We ran r2SCAN on the neutral nitrogen interstitial in Au3Zn13 (space group Amm2) (32-atom simulation cell) and found that its largest atomic shift in the host crystal is 0.535 Å.

We ran r2SCAN on the (010) face of V4Ni2P3 (space group Amm2) (5.2 Å thick film) (remark: doubtful) and found that its magnetization M is 0.46 μ_B/atom.

We ran r2SCAN on the (010) face of Pt2Cu (space group Cmcm) (11.5 Å thick film) and found that its WF is 5.39 eV.

In the lab, UB2C (Pmma) shows a = 6.034, b = 3.518, c = 4.107 Å (powder diffraction, on the paper's own axes). When orthorhombic UB2C is calculated with r2SCAN, the unit cell dimension a is 5.992 Å, the lattice constant b is 3.496 Å, the length of lattice vector c is 4.090 Å, the density is 10.53 g/cm^3, the mean nearest-neighbour (NN) spacing is 1.746 Å and the closest atom–atom distance is 1.515 Å.

When neutral molybdenum on the iridium site in Mo6IrCu (space group Pm-3) (32-atom supercell, referenced to the pure elements) is calculated with r2SCAN+SOC (remark: doubtful: it includes the strain energy of another functional's geometry), the energy of formation is 0.99 eV.

When a radium-on-cesium substitution in cesium potassium antimonide (CsK2Sb) (space group Fm-3m) (1/8 substitution) is calculated with PET-MAD-S 1.6 (machine-learned potential), the energy of substitution is 0.34 eV.

When Cd2Zn2S3Se (space group P2) is calculated with HSE06, the calculated max. energy gap near E_F is 2.355 eV and the calculated highest occupied to lowest unoccupied eigenvalue gap is 2.355 eV.

We ran AM05 on Lu3TlC (space group Pm-3m) and found that its N(E) within ~0.4 eV of E_F is 0.259 states/eV per atom.

We ran r2SCAN on the (110) face of La3NTeSe (space group P21/m) (7.6 Å thick film) and found that its mean nearest-neighbour (NN) spacing is 2.635 Å, its slab thickness between the outermost nuclei is 7.038 Å and its closest atom–atom distance is 2.126 Å.

We ran BLYP on Pt substituting for Pd in CaPdRuGe2 (space group I-4m2) (1 in 5) and found that its N(E) within ~0.4 eV of E_F is 0.412 states/eV per atom.

We ran r2SCAN on a neutral vacancy on the magnesium sublattice (site 2 of 4) in Mg7CuO8 (space group P4/mmm) (64-atom supercell, referenced to the pure elements) (remark: doubtful) and found that its energy of formation is 6.31 eV.

We ran r2SCAN on neutral sulfur on the selenium site (site 1 of 3) in Cd2Hg2SSe3 (space group P3m1) (32-atom simulation cell) and found that its mean outward displacement of first-shell atoms from the defect site is -0.081 Å and its largest atomic shift in the host crystal is 0.123 Å.

When an iron-on-copper substitution (site 1 of 2) in RhCu3 (space group I4/mmm) (1/24 substitution) is calculated with PBEsol, the N(E) within ~0.4 eV of E_F is 0.801 states/eV per atom, the DOS spin polarization near E_F is -9.85 %, the M_tot per cell is 4.868 μ_B and the max. atomic spin moment m_s is 3.027 μ_B.

We ran r2SCAN+SOC on the (11-20) face of Sc2PBi (space group R-3m) (5.7 Å thick film) and found that its N(E) within ~0.2 eV of E_F is 0.725 states/eV per atom.

We ran PBEsol on Ta5Mo2 (space group C2/m) and found that its lowest ω_opt(Γ) (< 0 if imaginary) is 93.75 cm⁻¹.

When Pb2MgGeSe2S2 (space group C2) is calculated with PET-OMat-S (machine-learned potential) (remark: doubtful: the cell and its end members may not have kept one structure), the mixing energy relative to Pb2MgGeS4 and Pb2MgGeSe4 in the Pmm2 structure is 5.896 meV/atom.